When Bi substituting for Nb in Hf3NbN4 (space group R-3m) (1 in 4) is calculated with DFT (LDA) (remark: doubtful: it includes the strain energy of another functional's geometry), the substitution energy E_sub is 6.6 eV.

When Ta2AlO6 (space group P42/mnm) is calculated with DFT (r2SCAN), the computed bandgap energy is 0.0 eV.

We ran DFT (r2SCAN) on the (11-20) surface of Ag4Cu3Al (space group R3m) (7.0 Å film) and found that its WF is 4.2 eV.

When a SrPd2In(10-10) slab (space group R-3m) (8.0 Å film) is calculated with HSE12s+SOC (remark: doubtful), the density of states within about 0.2 eV of the Fermi energy is 0.313 states/eV per atom.

We ran M06-SX on P substituting for S (next to 1 Cr and 2 Sb) in Sb2CrS6 (space group P-1) (1 in 24) and found that its cell spin magnetic moment is 10.32 μB and its highest spin magnetic moment among all atomic sites is 3.194 μB.

When O_{i}^{×} in WCu4 (space group Pm) (30-atom cell) is calculated with BEEF-vdW, the density of states within about 0.4 eV of the Fermi energy is 0.498 states/eV per atom.

We ran DFT-PBEsol on Cu4O3 (space group I41/amd) and found that its density of states within about 0.4 eV of the Fermi energy is 0.443 states/eV per atom, its spin polarization near EF is 3.53 % and its highest spin magnetic moment among all atomic sites is 0.261 μB. Measurements on it find an ordered moment of 0.46 μB (for Cu, on Cu²⁺, the only magnetic site, by neutron diffraction, on a natural single crystal).

We ran rMS-RPBEl on v_{Te}^{×} (next to 3 Ba, 2 Ca and 1 Y) in Ba2CaYTe4 (space group P2/m) (32-atom cell) and found that its density of states within about 0.4 eV of the Fermi energy is 0.365 states/eV per atom.

We ran DFT (r2SCAN) on a LaIrSbO(100) slab (space group P4/nmm) (10.5 Å film) (remark: doubtful) and found that its WF is 3.5 eV.

We ran r²SCAN+rVV10 on Au_{Pt} in Nb2PtSi2 (space group P4/mbm) (1 in 6) and found that its density of states within about 0.4 eV of the Fermi energy is 0.528 states/eV per atom.

We ran hybrid DFT (HSE06) on H_{i}^{×} in FeIr7 (space group Fm-3m) (32-atom cell) and found that its density of states within about 0.4 eV of the Fermi energy is 0.562 states/eV per atom, its cell spin magnetic moment is 0.027 μB and its highest spin magnetic moment among all atomic sites is 3.731 μB.

When Ni5Al3 (space group Cmmm) is calculated with DFT (r2SCAN), the mean atomic volume is 11 Å3/atom.

We ran WC on Ti4C3As (space group P63/mmc) and found that its density of states within about 0.4 eV of the Fermi energy is 0.361 states/eV per atom.

We ran DFT-PBEsol on a neutral Rh vacancy (4-fold site) in Rh5GaS8 (space group I-4m2) (28-atom cell, from the pure elements) and found that its formation energy is 0.4 eV.

When a neutral Cl vacancy in RbMgCl3 (space group Pm-3m) (40-atom cell, from the pure elements) is calculated with DFT-PBEsol, the formation energy is 4.4 eV.

We ran hybrid DFT (HSE06) on v_{In}^{×} (site 1 of 3) in Mg2In5Bi (space group Pbam) (32-atom cell) and found that its density of states within about 0.4 eV of the Fermi energy is 0.404 states/eV per atom.